{"formula": "Br3F2Tl4", "sg": "C2/m, No. 12", "xc": "r2SCAN+rVV10", "6s-projected local density of states at the Fermi level per eV per thallium atom": 0.36, "6p-projected local density of states at the Fermi level per eV per thallium atom": 0.034, "4p-projected local density of states at the Fermi level per eV per bromine atom": 0.66, "2p-projected local density of states at the Fermi level per eV per fluorine atom": 0.098}
{"formula": "Ag2F6Zr", "sg": "P42/mnm, No. 136", "xc": "DFT-r2SCAN", "average atomic basin volume of silver from Bader analysis [Å^3]": 21.0, "average atomic basin volume of zirconium from Bader analysis [Å^3]": 9.9, "average atomic basin volume of fluorine from Bader analysis [Å^3]": 16.2}
{"formula": "BaF7V", "sg": "P21/m, No. 11", "xc": "DFT-r2SCAN", "shear modulus μ [GPa]": 22.2, "elastic modulus [GPa]": 56.9, "Poisson's ratio": 0.28, "mass per unit volume [g/cc]": 4.36, "modulus of hydrostatic compression [GPa]": 42.2, "universal elastic anisotropy index": 0.77}
{"formula": "InLa2O6Tm", "sg": "P21/c, No. 14", "xc": "DFT-HSE06", "remark": "4f levels left out", "calculated minimum direct band gap [eV]": 5.97}
{"formula": "InTe", "sg": "R3m, No. 160", "xc": "DFT-HSE06", "calculated E_gap [eV]": 1.02, "experiment": "InTe (tetragonal TlSe-type, I4/mcm): band gap = 0.4 eV (77 K, scanning tunnelling spectroscopy)"}
{"formula": "BrLuO", "sg": "P4/nmm, No. 129", "xc": "r2SCAN+rVV10", "bulk modulus B [GPa]": 43}
{"formula": "CCo6Mn2", "sg": "Fm-3m, No. 225", "xc": "DFT-r2SCAN", "spontaneous magnetization [T]": 1.72, "spin polarization P at the Fermi energy [%]": -42}
{"formula": "MnPd4Pt4", "sg": "I4/mmm, No. 139", "xc": "DFT-r2SCAN", "volume-normalised absorption cross-section of a small spherical particle in water over 400–700 nm [μm²/μm³]": 14, "volume-normalised absorption cross-section of a small spherical particle in water over 700–1350 nm [μm²/μm³]": 3.3}
{"formula": "Co4La3Ni2", "sg": "C2/m, No. 12", "xc": "DFT-r2SCAN", "shear modulus μ [GPa]": 29.9, "elastic modulus [GPa]": 80.3, "Poisson's ratio": 0.34, "mass per unit volume [g/cc]": 7.23, "modulus of hydrostatic compression [GPa]": 84.1, "universal elastic anisotropy index": 0.24}
{"formula": "EuO6RhTe", "sg": "P-31c, No. 163", "xc": "DFT-r2SCAN", "zz component of the Rh electric-field-gradient tensor in its principal axis system [×10²¹ V/m²]": -3.01, "asymmetry parameter of the electric field gradient at Rh": 0.32, "zz component of the Te electric-field-gradient tensor in its principal axis system [×10²¹ V/m²]": 5.31, "asymmetry parameter of the electric field gradient at Te": 0.02, "zz component of the O electric-field-gradient tensor in its principal axis system [×10²¹ V/m²]": -10.9, "asymmetry parameter of the electric field gradient at O": 0.72}
{"formula": "CuO4PdZn", "sg": "Imma, No. 74", "xc": "DFT-HSE06", "max. abs. magnetic moment per Cu atom (within atomic spheres) [μB]": 0.75, "max. abs. magnetic moment per O atom (within atomic spheres) [μB]": 0.12}
{"formula": "AgGaNi2", "sg": "P4/mmm, No. 123", "xc": "DFT-r2SCAN", "Ga 4p orbital occupancy per atom": 2.4, "normalized first moment of the occupied Ga 4p projected density of states about E_F [eV]": -4.08}